Simulation summary

AM05 run on CoNiP2 in P4/mmm finished: theoretical energy gap = 0.0 eV
PBE+D3 run on Ga4SSe2Te in R3m, +2.4% biaxial (0001) strain at constant perpendicular cell length finished: average electron effective mass = 0.11 mₑ
LAK run on Mg3O4Zn in Pm-3m finished: theoretical Eg (direct) = 4.592 eV
PBE+D3(BJ) run on Ga2TeSe in P-6m2, -1% uniaxial strain along [1-100] finished: theoretical energy gap = 0.2 eV; vs experimental value: GaTe0.5Se0.5 (alloy, monoclinic, C2/m): band gap 1.8 eV (nanostructure, photoluminescence)